Simulation summary

LiBO2 (I-42d), -1.5% uniaxial strain along [001], other dimensions held / HSE06@PBE / calculated bandgap energy 9.27 eV [measured: unstrained LiBO2 (P21/c): optical gap 7.56 eV (vacuum-UV transmission cutoff)]
sodium peroxide (NaO) (Immm, no. 71), -3.6% (010) biaxial strain / HSE06@PBE / calculated bandgap energy 3.79 eV
HfZr2TiO8 (C222), -3% biaxial strain in the (001) plane, other dimensions held / PBEsol / calculated bandgap energy 3.11 eV
platinum diselenide (PtSe2), two-dimensional crystal / PBEsol / calculated bandgap energy 1.35 eV
HfSnO4 (R-3m, no. 166) / PBEsol / calculated bandgap energy 2.36 eV
BaCdF2Cl2 (R-3m, no. 166) / PBEsol / calculated bandgap energy 2.54 eV
Sn2SiC (Cm, no. 8) / TPSS / calculated bandgap energy 0.00 eV
Cu2Al3 (P-3m1, no. 164), -0.8% (0001) biaxial strain / PBEsol / calculated bandgap energy 0.00 eV
Li2CuTlAs2 (R3m, no. 160), P = 10 GPa / PBE / calculated bandgap energy 0.00 eV
ordered Ta0.5Nb0.5P (Imm2, no. 44), -0.8% (001) biaxial strain / PBEsol / calculated bandgap energy 0.00 eV
chalcopyrite CuAlSe2 (I-42d), +1.5% biaxial strain in the (001) plane / PBE+D3 / calculated bandgap energy 0.91 eV [measured: unstrained CuAlSe2 (chalcopyrite, I-42d): band gap 2.67 eV]
Ga4ScAlN6 (Cm, no. 8), uniaxial strain ∥ [001]: -3.6%, transverse dimensions constant / LDA / calculated bandgap energy 2.62 eV
CsCu2I3 (Cmcm), +1.5% biaxial strain in the (010) plane / SCAN / calculated bandgap energy 2.49 eV
titanium disulfide (TiS2), two-dimensional crystal, at the lattice parameters of SnS2 / HSE06 / calculated bandgap energy 1.50 eV
ordered Sn0.5Ge0.5O2 (Cmmm, no. 65), at the lattice parameters of TiGeO4 / HSE06 / calculated bandgap energy 4.01 eV
ordered Hf0.25Ti0.75O2 (Pm, no. 6), +2% (001) biaxial strain / HSEsol / calculated bandgap energy 4.23 eV
ordered In0.125Ga0.625Al0.25N (I-4m2, no. 119), +1% (001) biaxial strain / PBE0@PBE / calculated bandgap energy 3.50 eV
VO2, sheet / PW91 / calculated bandgap energy 0.00 eV
KBBF (KBe2BO3F2) (R32, no. 155) / PBE / calculated bandgap energy 6.04 eV [measured: optical gap 8.45 eV (UV absorption edge)]
ordered Sc0.5Al0.5N (Cm, no. 8), -1.5% equibiaxial strain in (010), other strain components zero / r2SCAN / calculated bandgap energy 3.67 eV
CdZnSe2 (Cm), -2.4% biaxial strain in the (001) plane, other dimensions held / HSE06@PBE / calculated bandgap energy 1.93 eV [measured: unstrained CdZnSe2 (alloy, F-43m): band gap 2.1 eV (experimental value quoted from Adachi's 2009 compilation)]
PtCu2 (I4/mmm, no. 139) / PBEsol / calculated bandgap energy 0.00 eV
aluminum antimonide (AlSb) (P4/mmm, no. 123) / RPBE / calculated bandgap energy 0.00 eV [measured: AlSb (zincblende, F-43m): band gap 1.6 eV (0 K)]
ordered Sc0.75In0.25N (Pmmm, no. 47) / PBEsol0 / calculated bandgap energy 2.48 eV
ordered AlAs0.75Sb0.25 (R3m, no. 160), +3.6% (10-10) biaxial strain / PBEsol (remark: doubtful: the gap is so narrow that the bands may be crossed or inverted) / calculated bandgap energy 0.13 eV
strontium zirconate (SrZrO3) (Amm2, no. 38) / GW (G0W0@PBE) / calculated bandgap energy 5.01 eV
TaNbO5 (Cmcm, no. 63), P = 8 GPa / HSE06@PBE / calculated bandgap energy 4.44 eV
CoNi2 (P-3m1, no. 164), applied [1-100]–[0001] shear of +4.5% / PBEsol / calculated bandgap energy 0.00 eV
wurtzite cadmium selenide, uniaxial [0001] strain of +1.5% / PBE+D3 / calculated bandgap energy 0.57 eV [measured: unstrained CdSe (P63mc): band gap 1.75 eV (298 K)]
ordered Ga0.125Al0.875N (Cmmm, no. 65) / HSE06@PBE / calculated bandgap energy 4.78 eV
CaCo2O4 (Pnma) / HSE03 / calculated bandgap energy 3.34 eV
ordered Ge0.5Si4.5C (P3m1, no. 156), +2.25% (0001) biaxial strain / GFN1-xTB (tight binding) / calculated bandgap energy 0.00 eV